Sc8BiSb3S4 (Fmm2) was studied in PET-OMAD-S (machine-learned potential), where its atomic volume equals 21.3 Å^3/atom. An atomically thin sheet of ordered Hf₀.₅Ti₀.₅PtSe₄ (C2, no. 5) (1 monolayer) was studied in r2SCAN+D3(BJ) (remark: doubtful: the result may have an error that comes from the set-up or the analysis), where its ionization potential (IP) equals 5.71 eV. A neutral Ni-on-Sb antisite (4-fold site) in Sr2Ni4SnSb3 (P-4m2) (30-atom cell, from the pure elements) was studied in PBEsol, where its ΔEf equals 1.56 eV. the IrNi₂ (0 0 1) surface (I4/mmm, no. 139) (15.4 Å slab) was studied in HSE06, where its vacuum work function equals 4.78 eV. Within PBEsol, substitutional cadmium on the aluminum site in AlPt₂Sc₃ (C2/m, no. 12) (1/6 substitution) is found to have a substitution energy of 0.45 eV. Within r2SCAN+SOC, Pb4CdTe5 (C2/m) (remark: doubtful: the gap is so narrow that the bands may be inverted) is found to have a CBM effective mass of 0.07 m_0. Neutral interstitial oxygen in InTi₂ (P6₃/mmc, no. 194) (cell size N_atoms = 36) was studied in r2SCAN (remark: doubtful: the cell, or its vacuum, may be too small for this result), where its maximum host-atom displacement Δr_max equals 1.446 Å. Within SG4, substitutional zinc on the cadmium site in Bi₂Ca₂Cd (Cmc2₁, no. 36) (1/6 substitution) (remark: doubtful: it includes the strain energy of another functional's geometry) is found to have a substitution energy of 0.14 eV. Within GAM, ordered TaVSi₂As₀.₅P₁.₅ (I4mm, no. 107) is found to have an atomic volume of 13.3 Å^3/atom. Within PBEsol, orthorhombic CoEuO₃ is found to have an atomic volume of 10.3 Å^3/atom. O₆Sb₂W (C2/m, no. 12) was studied in PET-OMAD-S (machine-learned potential), where its atomic volume equals 13.7 Å^3/atom. When O6Sb2W (P-1) is measured, the volume is 14.04 Å³/atom (295 K, diffraction). Within PBEsol, the (311) surface of L12 MnNi3 (Pm-3m) (6.3 Å film) is found to have a total magnetic moment per atom of 1.33 μB per atom. Within r2SCAN+SOC, the GeTaY (1 0 0) surface (P4/nmm, no. 129) (6.0 Å slab) is found to have a vacuum work function of 3.79 eV. Within HSE06, a neutral Ag-on-As antisite (site 2 of 2) in Ba8AgAs5 (I-4) (28-atom cell) is found to have a calculated largest spacing between adjacent energy levels near the Fermi level of 0.830 eV, a calculated E_LUMO − E_HOMO of 0.200 eV, a net μ_spin per cell of 2 μ_B and a largest local spin magnetic moment μ_spin of 0.156 μ_B. Substitutional fluorine on the oxygen site (next to 1 Cr, 2 Ni and 1 Zn) in CrNiO₄Zn (Imma, no. 74) (1/16 substitution) was studied in r2SCAN+rVV10, where its mean density of states in a window of roughly ±0.4 eV centred on EF equals 0.330 states/eV per atom, its spin polarization near EF equals 99.54 %, its net μ_spin per cell equals 17 μ_B and its largest local spin magnetic moment μ_spin equals 2.425 μ_B. Within PBEsol, the Ag₂Au₂Sr (1 0 0) surface (I4/mmm, no. 139) (6.2 Å slab) is found to have a vacuum work function of 3.63 eV. Substitutional calcium on the magnesium site in InMgSc₂ (Fm-3m, no. 225) (1/8 substitution) was studied in HSE06, where its mean density of states in a window of roughly ±0.4 eV centred on EF equals 0.630 states/eV per atom. BaSrMg2Bi4 (I4mm) was studied in PBEsol+D3(BJ) (remark: doubtful: it includes the strain energy of another functional's geometry), where its heat of formation equals -0.71 eV/atom. ordered In₀.₄Ga₀.₂Al₀.₄P₀.₆Sb₀.₄ (C2, no. 5) was studied in r2SCAN, where its hole effective mass mh* harmonically averaged over directions equals 0.212 m_0 and its ΔE_mix vs. Imm2 In₃Al₂P₃Sb₂ and Imm2 Ga₃Al₂P₃Sb₂ equals 1.203 meV atom⁻¹. Within r2SCAN, CuO₆V₂ (P-1, no. 2) is found to have a largest local spin magnetic moment μ_spin of 0.662 μ_B. Experimentally, it has an ordered moment of 0.72 μB (for Cu, assuming one of two possible magnetic structures, extrapolated to 0 K, by neutron diffraction, on a powder). Within HISS, the Cs₃CuRb₂Sb₂ (10-10) surface (R-3m, no. 166) (9.0 Å slab) (remark: doubtful: the gap is so narrow that the bands may be crossed or inverted) is found to have a calculated minimum direct energy gap of 0.203 eV. Within HSE06+D3(BJ), I substituting for S (site 1 of 4) in AsTeS2 (P1) (12.5% I) is found to have a calculated largest spacing between adjacent energy levels near the Fermi level of 0.208 eV and a calculated E_LUMO − E_HOMO of 0.000 eV. Within PBEsol, the Au₄CuGa₂Sr (10-10) surface (R-3m, no. 166) (5.1 Å slab) is found to have a calculated energy gap of 0.00 eV. Substitutional indium on the iron site in Ba₃CaFe₂O₉ (P-3m1, no. 164) (1/4 substitution) was studied in BLYP (remark: doubtful: the moment doesn't fit the electron count, so bands are partly filled on this k-mesh), where its net μ_spin per cell equals 3.73 μ_B and its largest local spin magnetic moment μ_spin equals 2.226 μ_B. Within PBEsol, Mo substituting for Fe in CaFe6Ge6 (P6/mmm) (1 in 18) (remark: doubtful) is found to have a mean density of states in a window of roughly ±0.4 eV centred on EF of 0.703 states/eV per atom, a spin polarization near EF of 9.89 %, a net μ_spin per cell of 0.393 μ_B and a largest local spin magnetic moment μ_spin of 1.788 μ_B. Within PBEsol, Ba2Mn2CoNiP4 (C222) is found to have a vL (polycrystal) of 5.487 km/s, a transverse wave speed cT in a polycrystalline solid of 3.225 km/s and a Debye temperature from elastic constants of 410.4 K. Within GAM, neutral interstitial carbon in As₃Bi₄ (R-3m, no. 166) (in the bismuth-rich limit, using a cell of 28 atoms) (remark: doubtful: it includes the strain energy of another functional's geometry) is found to have a ΔEf of 2.86 eV. Within N12, O₁₀OsP₂Ru₃ (C2/m, no. 12) is found to have a mean density of states in a window of roughly ±0.4 eV centred on EF of 0.216 states/eV per atom. Within HSE06, ordered Pb₄CdTe₀.₅S₁.₅Se₃ (Pm, no. 6) is found to have a calculated energy gap of 0.81 eV. The (110) surface of SmTl (Pm-3m) (5.5 Å film) was studied in r2SCAN, where its largest local spin magnetic moment μ_spin equals 5.505 μ_B. Within HSE06, the Cd₃SeTe₂ (0 1 0) surface (Cc, no. 9) (13.5 Å slab) is found to have a mean NN distance of 2.691 Å, a distance between the top and bottom atomic planes of the slab of 11.83 Å and a min. internuclear distance of 2.596 Å. Within LDA, a film, in (001) orientation, of AuNi (approximately 14 Å thick) is found to have a total magnetic moment per atom of 0.23 μB per atom.